Calculated properties

| formula | symmetry | system | method | remark | result | experiment |
|---|---|---|---|---|---|---|
| NiAs-type MnSb | P63/mmc | - | LAK | - | DOS near EF (about ±0.2 eV) 0.393 states/eV per atom; spin polarization ratio near the Fermi energy 5.12 %; maximum site-projected spin moment 3.707 μB | ordered moment = 3.3 μB (powder, for Mn, 293 K, form factor extrapolated to H = 0, neutron diffraction) |
| Ag2PbTe3 | Cc | - | DFT (PBEsol) | - | ⟨dNN⟩ (Pb site, 4-fold coordination) 2.934 angstrom | - |
| La2ScNb | Pmm2 | - | DFT-LDA | doubtful | mean carrier speed at the Fermi energy 2.435 10⁵ m/s | - |
| calcite-type AlBO3 | R-3c | +3% biaxial strain in the (0001) plane | DFT (PBEsol) | - | lattice parameter a 4.612 angstrom; c-axis lattice parameter 13.51 angstrom; mass density 3.436 g cm⁻³; mean nearest-neighbour distance 1.512 angstrom; minimum first-shell distance around Al 1.965 angstrom; longest Al–neighbour distance in the first coordination sphere 1.965 angstrom | unstrained AlBO3 (R-3c): a = 4.464, c = 13.745 Å (diffraction) |